Simulation summary

optB86b-vdW predicts that GaTeCl in Pnnm has a ΔH_f of -0.78 eV atom⁻¹.
r2SCAN+rVV10 predicts that BaPb2Sb2 in R-3m has a net spin moment of 0.00 μB per atom.
time-dependent LDA predicts that Li2Mg2S3 in R-3m has a main peak position of the TDDFT energy-loss function of 17.4 eV.
r2SCAN+rVV10 gives SbPSO7 in P1 a quadrupole coupling eQV_zz of ¹²¹Sb of 10.92 mm/s.
r2SCAN meta-GGA gives Rh4As in Cmmm a solar-weighted absorptance of a planar surface of 33 %, a −Re(ε)/Im(ε) at a wavelength of 800 nm of 0.23, an optical reflectance for 800 nm light of 63 % and a T_vis (daylight, 10 nm thick film) of 16 %.
HSE06 hybrid DFT gives ThAg2As2 in R-3m a static relative permittivity of 25.1.
HSE06 hybrid DFT predicts that InGeS in R-3m has a calculated E_g (direct) of 1.05 eV.
r2SCAN meta-GGA gives UN in R-3m a calculated energy band gap of 0.00 eV. In the lab, UN (Fm-3m) shows a band gap of 0 eV (a metal, no gap).
r2SCAN meta-GGA gives AuCd-type NbPt a ΔH_f of -0.69 eV atom⁻¹.
r2SCAN+rVV10 predicts that NaHgAs in Pbcm has a ρ of 6.43 g/cc, a decomposition energy (negative if stable) of 36 meV atom⁻¹ and a cohesive energy per atom of 1.95 eV atom⁻¹.
r2SCAN+rVV10 gives lautite (CuAsS) a ρ of 4.96 g/cc, a decomposition energy (negative if stable) of -22 meV atom⁻¹ and a cohesive energy per atom of 3.66 eV atom⁻¹. As measured, CuAsS (lautite, Pna21) has a density of 4.9 g/cm³ (measured).
r2SCAN meta-GGA gives BaBeSi in P63/mmc a ρ of 3.96 g/cc, a decomposition energy (negative if stable) of 129 meV atom⁻¹, a cohesive energy per atom of 3.73 eV atom⁻¹ and a total density of states (TDOS) at E_F of 0.33 per eV per atom.
r2SCAN+rVV10 predicts that Hf2BCl2 in P-3m1 has a net spin moment of 0.00 μB per atom.
r2SCAN+U+rVV10, averaged at 300 K predicts that Cs2HgMnCl6 in Fm-3m has a direction-averaged hole mass of 0.59 m₀.
r2SCAN meta-GGA predicts that SrBePF in P4/nmm has a ΔH_f of -2.13 eV atom⁻¹.
r2SCAN meta-GGA gives NaMgF3 in P4/mbm an average volume per atom of 11.3 Å³ per atom. As measured, NaMgF3 (Pnma) has a volume of 11.16 Å³/atom (75 K, diffraction).
r2SCAN meta-GGA predicts that MoTcB2C in P63mc has a calculated energy band gap of 0.00 eV.
r2SCAN meta-GGA predicts that LiMoSiAs in P4/nmm has an average volume per atom of 14.5 Å³ per atom.
r2SCAN meta-GGA predicts that HfCu2Si2 in I4/mmm has a minimum over directions of the r2SCAN phonon-limited resistivity ρ at 300 K of 24.01 μΩ-cm, a r2SCAN electrical resistivity anisotropy ratio (max/min) of 1.45, a Ziman resistivity ρ_e-ph at T = 77 K (r²SCAN) of 4.39 μΩ-cm, a r2SCAN phonon-limited TCR at 300 K of 0.372 % per K, a Drude relaxation time at 300 K (r2SCAN) of 17.2 fs and a ħω_p (r²SCAN) of 3.26 eV.
r2SCAN+rVV10 gives HgZn2S3 in Imm2 (remark: without LO-TO splitting) a top zone-centre optical mode of 335 cm⁻¹.
r2SCAN+rVV10 gives SnGeS3 in Cc a ΔH_f of -0.42 eV atom⁻¹.
r2SCAN+rVV10 gives Pd2B in Pnnm a calculated energy band gap of 0.00 eV.
HSE06 hybrid DFT predicts that K2Ca(CO3)2 in P-3m1 has a calculated E_g (direct) of 6.02 eV.
AMSET (r2SCAN's bands fitted to HSE06's, with spin-orbit coupling) gives KGaSbH in P3m1 (temperature: 300, bands: hse06, carriers: electrons, doping: 19) an electron mobility at 300 K (AMSET) of 600 cm²/(V s), an electron drift mobility along the second-best axis at T = 300 K from AMSET of 849 cm²/(V s), a polar optical phonon (POP) fraction of intrinsic electron scattering at 300 K of 92 %, an inverse electron lifetime due to polar phonons in the impurity-free crystal at 300 K of 27.0 per ps, an AMSET-calculated mobility at 300 K for an electron concentration of 10¹⁹ cm⁻³ of 495 cm²/(V s) and an n-type electrical conductivity from AMSET at a carrier density of 10¹⁹ cm⁻³ and T = 300 K of 793 S/cm.
AMSET (r2SCAN's bands fitted to HSE06's, with spin-orbit coupling) gives CsCu3O2 in P-3m1 (temperature: 300, bands: hse06, carriers: holes, doping: 19) a S (AMSET, p = 10¹⁹ cm⁻³, T = 300 K) of 365 μV K⁻¹, an AMSET power factor S²σ at optimal hole doping at 300 K of 13.2 μW/(cm K²) and a maximum p-type thermoelectric figure of merit at 300 K (assumed κ_L) of 0.21.
r2SCAN meta-GGA predicts that CsTaF6 in Pa-3 has a calculated energy band gap of 7.23 eV.
r2SCAN+rVV10 gives KYHgTe3 in Cmcm a static relative permittivity of 14.7.
r2SCAN meta-GGA predicts that Li3IrPd2 in P-6m2 has a net spin moment of 0.00 μB per atom.
HSE06 hybrid DFT predicts that RbInO2 in R-3m has a ΔH_f of -1.51 eV atom⁻¹.
r2SCAN+rVV10 gives BeF2 in I-43m a static relative permittivity of 2.5.
r2SCAN with independent particles and HSE06's gap, at long wavelengths gives SnF2 in P42/mnm a long-wavelength birefringence in the independent-particle approximation of 0.010 and a long-wavelength refractive index (IPA) of 1.88.
r2SCAN meta-GGA gives ordered HgTe0.5S0.5 in I-42d (temperature: 300, doping: 20) a hole conductivity effective mass m*_c (p = 10²⁰ cm⁻³, T = 300 K) of 0.74 m₀, a complexity factor N_v*K* at a hole doping level of 10²⁰ cm⁻³ and T = 300 K of 1.4, a doping-optimized p-type power factor along the most favorable axis at 300 K for a 10 fs scattering time of 5.2 μW/(cm K²) and a two-signed Seebeck coefficient S (T = 300 K) of -71 μV K⁻¹.